Task: estimate the DFT-r2SCAN result for Cu3Au-type MnZn₃.
Answer: volume 13.8 Å³/atom
Measurements on MnZn3 (Pm-3m) find a volume of 14.38 Å³/atom (diffraction).